Compound & Symmetry & lab value & Method & Result \\
\hline
CrWO$_4$ & I4$_1$md, no. 109 & - & r2SCAN+U & largest atomic moment 2.47 μB; magnetisation 0.73 T; lead of parallel spins over the best other order 15 meV per magnetic atom \\
Ca2MnAs2 & P42/mcm & - & r2SCAN & largest atomic moment 3.84 μB; magnetisation 0.00 T; lead of parallel spins over the best other order -283.7 meV per magnetic atom \\
T-La2CuO4 & I4/mmm & La2CuO4 (orthorhombic, Cmce): ordered moment = 0.48 μB (for Cu, 11 K, neutron diffraction) & r2SCAN & largest atomic moment 0.50 μB; magnetisation 0.00 T; lead of parallel spins over the best other order -93 meV per magnetic atom \\
Li$_3$Ce$_2$Hg$_9$ & P-4m2, no. 115 & - & PBE & largest atomic moment 1.01 μB; magnetisation 0.00 T; size of the spin polarisation at Fermi level 0.0 %; lead of parallel spins over the best other order -13 meV per magnetic atom \\
Na$_3$Sr$_3$FeAs$_4$ & P6$_3$mc, no. 186 & - & r2SCAN & largest atomic moment 3.38 μB; magnetisation 0.00 T; lead of parallel spins over the best other order -109 meV per magnetic atom \\
Mo$_2$O$_5$ & C2/c, no. 15 & - & r2SCAN+U & largest atomic moment 0.44 μB; magnetisation 0.00 T; lead of parallel spins over the best other order -9 meV per magnetic atom \\
MnO$_2$ & P2/m, no. 10 & MnO2 (rutile, P42/mnm): ordered moment = 2.34 μB (for Mn, neutron scattering) & r2SCAN+U & largest atomic moment 2.71 μB; magnetisation 0.84 T; lead of parallel spins over the best other order -10 meV per magnetic atom \\
Rb$_2$CoO$_3$ & Cmcm, no. 63 & - & r2SCAN+U & largest atomic moment 2.13 μB; magnetisation 0.00 T; lead of parallel spins over the best other order -34 meV per magnetic atom \\